First-principles data

| Formula | Space group | System | experiment | Functional | Remark | Result |
|---|---|---|---|---|---|---|
| GeSnI4 | - | 2D slab, in-plane strain: +0.75%, biaxial | - | PET-OMAD-S+D3(BJ) (machine-learned potential) | - | energy relative to the unstrained structure 0.465 meV per atom; avg. in-plane σ2D (tension > 0) 0.187 N/m |
| GdZnTl | P63/mmc | +0.8% biaxial strain in the (0001) plane | - | DFT-PBEsol | - | volume per atom 22.7 Å³ per atom |
| hexagonal MoP | - | - | volume 14.35 Å³/atom (diffraction) | DFT-r2SCAN | - | volume per atom 14.5 Å³ per atom |
| In3ScAl2N6 | P31m | - | - | PET-MAD-S 1.6 (machine-learned potential) | - | stiffness matrix element C44 65.38 GPa; Poisson's ratio (Hill) 0.308; speed of sound (longitudinal, polycrystalline) 6.912 km/s; polycrystalline transverse sound velocity 3.641 km/s; Debye temperature from elastic constants 508.8 K |
| SeS2 | C2 | C2-type order, 33% pairs of dissimilar atoms | - | GW (G₀W₀@PBE) | - | calculated bandgap energy 2.17 eV |
| WSe2 | - | 2D slab | - | MS2 | - | formation enthalpy -0.56 eV per atom |
| Pt8GeSi7 | Pm | -1.5% biaxial strain in the (010) plane | - | PET-OMat-S (machine-learned potential) | - | energy relative to the unstrained structure 4.310 meV per atom; average in-plane stress (σxx + σyy)/2 (tensile > 0) -3.033 GPa |
| BaSrO2 | R-3m | +2.25% shear strain between [0001] and [11-20] | - | DFT (LDA) | - | minimum optical phonon frequency ω_min at the Γ point (imaginary modes negative) 78.62 cm-1 |
| Sc3InBN5 | I4mm | - | - | DFT-PBEsol | - | formation enthalpy -0.90 eV per atom |
| BiInSe2Te | R3m | - | - | PBE0@PBE | - | calculated smallest valence-to-conduction band gap at the same k-point 1.808 eV |
| AgSn | P-6m2 | - | - | DFT-PBE | - | electronic DOS in a window of about ±0.2 eV centered on the Fermi energy 0.362 states/eV per atom; average electron speed at the Fermi level 11.72 10⁵ m/s |
| RbNaCO3 | P3m1 | uniaxial [0001] strain of -1.5% | - | HSE06@PBE | - | calculated bandgap energy 4.77 eV |
| SrMnBi2 | I-4m2 | +2.25% [110] uniaxial strain, lateral dimensions fixed | - | B3LYP | - | magnetic moment per atom 0.00 Bohr magnetons per atom |
| SnSi4Ge5 | Cm | - | - | DFT-PBEsol | doubtful: the gap is so narrow that the bands may be inverted | hole conductivity effective mass (directional harmonic mean) 0.117 m_0 |
| BaSrHf2O6 | P4/mmm | +1.5% biaxial strain in the (110) plane | - | DFT-PBEsol | - | strain along the (110) plane normal -0.997 % |
| WMoB4 | P-3m1 | P-3m1-type order, 0% pairs of dissimilar atoms | - | MACE-MPA-0 (machine-learned potential) | - | bulk elastic modulus 331 GPa |
| hcp Cu | P63/mmc | ε_biax = -1% in the (0001) plane | - | PET-OMAD-S (machine-learned potential) | - | energy relative to the unstrained structure 2.188 meV per atom; average in-plane stress (σxx + σyy)/2 (tensile > 0) -3.127 GPa |
| Pb2TiSnO6 | P4/mmm | on the lattice of Ba2TiSnO6 | - | PBE0 | - | calculated bandgap energy 3.78 eV |
| Ge2As2Te5 | P-3m1 | uniaxial [11-20] strain of +2% | - | DFT (LDA) | - | calculated bandgap energy 0.00 eV |
| NbPF | Cmmm | - | - | PET-MAD-S 1.6 (machine-learned potential) | - | Hill shear modulus 49.52 GPa; Young's modulus E in the Hill approximation 131.6 GPa |
| CuMnSeTe | R3m | - | - | PET-OMat-S (machine-learned potential) | not the ground state; without LO-TO splitting | highest-frequency Γ mode without LO–TO splitting 204 cm-1 |
| TiFeO3 | R3c | - | TiFeO3 (R-3): volume 10.53 Å³/atom (diffraction) | DFT-PBEsol | - | volume per atom 10.1 Å³ per atom |
| PbSi3C4 | Cm | - | - | GFN1-xTB (tight binding) | without LO-TO splitting | highest-frequency Γ mode without LO–TO splitting 799 cm-1 |
| rock-salt LiBr | Fm-3m | - | LiBr (Fm-3m): highest zone-centre phonon 171 cm⁻¹ (film, 295 K, far-infrared transmission minimum) | MACE-MPA-0 (machine-learned potential) | without LO-TO splitting | highest-frequency Γ mode without LO–TO splitting 136 cm-1 |
| SnSiO4 | Pmmm | at 20 GPa | - | HSE06@PBE | - | calculated bandgap energy 4.31 eV |
| Na2CoNiO3 | C2/c | - | - | PBE+U | - | max. atomic spin moment ms 2.610 μ_B |
| phosgenite-type Pb2CO3Br2 | - | - | - | HSE06@PBE | - | calculated smallest valence-to-conduction band gap at the same k-point 3.739 eV |
| AuSn2Sb2 | C222 | uniaxial [100] strain of -2.25% | - | DFT-r2SCAN | - | lattice parameter a 6.266 angstrom; cell length b 12.50 angstrom; c-axis lattice parameter 6.707 angstrom; theoretical density 8.573 g cm⁻³; average nearest-neighbour interatomic distance 2.824 angstrom; shortest Sb–X distance (X in the first shell) 2.824 angstrom |
| RuRh | Cmmm | same cell size and shape as RuAg | - | revPBE | - | electronic DOS in a window of about ±0.2 eV centered on the Fermi energy 1.737 states/eV per atom; average electron speed at the Fermi level 4.081 10⁵ m/s; spin polarization ratio near the Fermi energy -9.74 %; max. atomic spin moment ms 0.611 μ_B |
| Mn3FeP4 | Pm | +0.75% biaxial strain in the (010) plane | - | DFT-PBE | - | lattice parameter a 5.210 angstrom; cell length b 3.110 angstrom; c-axis lattice parameter 5.860 angstrom; theoretical density 6.026 g cm⁻³; average nearest-neighbour interatomic distance 2.265 angstrom; shortest Fe–X distance (X in the first shell) 2.240 angstrom |
| Sr2HfTaO6 | P4/mmm | - | - | DFT-PBEsol | - | volume per atom 13.4 Å³ per atom |
| Pb4S3Se | P4/mmm | - | - | DFT-PBEsol | - | volume per atom 26.3 Å³ per atom |